First-principles data

crystal; space group; theory; remark; result; measured
Ag2AlGaSSe3; P1; PBEsol; doubtful; "average ε_∞ 8.068; n_∞ (orientational average) 2.840"; -
ThZrTiO6; Cm; r²SCAN+D3(BJ)-ATM; -; "average ε_∞ 4.582; n_∞ (orientational average) 2.140"; -
Li4Ta7Nb5O32; P1; r2SCAN; -; "average ε_∞ 4.895; n_∞ (orientational average) 2.212"; -
NaLi2Au3C6; #155; PBEsol; -; "average ε_∞ 5.431; n_∞ (orientational average) 2.330"; -
Li2Ba2PSb; #187; PBEsol; doubtful; "average ε_∞ 10.00; n_∞ (orientational average) 3.163"; -
Li8Te3SeO16; #3; SOGGA; -; "average ε_∞ 3.491; n_∞ (orientational average) 1.868"; -
Ca4Pb6As6O24BrCl; P-3; PBEsol; -; "average ε_∞ 4.335; n_∞ (orientational average) 2.082; optical birefringence (extraordinary minus ordinary) 0.036"; -
Th2Pb2IBr11; #1; PBEsol; -; "average ε_∞ 4.530; n_∞ (orientational average) 2.128"; -
BiSbGa2O6; #8; PBEsol; -; "average ε_∞ 5.475; n_∞ (orientational average) 2.340"; -
SrMgO2; #152; PBEsol; -; "average ε_∞ 3.409; n_∞ (orientational average) 1.846; optical birefringence (extraordinary minus ordinary) 0.012"; -
SrCa5HfO8; #71; PBEsol; -; "average ε_∞ 3.671; n_∞ (orientational average) 1.916"; -
Na2WO4; #148; r2SCAN; -; "average ε_∞ 2.260; n_∞ (orientational average) 1.503; optical birefringence (extraordinary minus ordinary) 0.003"; Na2WO4 (Fd-3m): refractive index 1.679 (powder, at 589 nm, grain immersion)
FrCsKNbO4; I-4; PBEsol; -; "average ε_∞ 3.060; n_∞ (orientational average) 1.749; optical birefringence (extraordinary minus ordinary) -0.009"; -
Rb3K2CuAs2; #166; PBEsol; doubtful; "average ε_∞ 6.573; n_∞ (orientational average) 2.564"; -
Sr2ZrTiO6; #225; PBEsol; -; "average ε_∞ 5.352; n_∞ (orientational average) 2.313; optical birefringence (extraordinary minus ordinary) 0.000"; -
TlHfSe2Cl; #11; N12; doubtful; "average ε_∞ 7.439; n_∞ (orientational average) 2.728"; -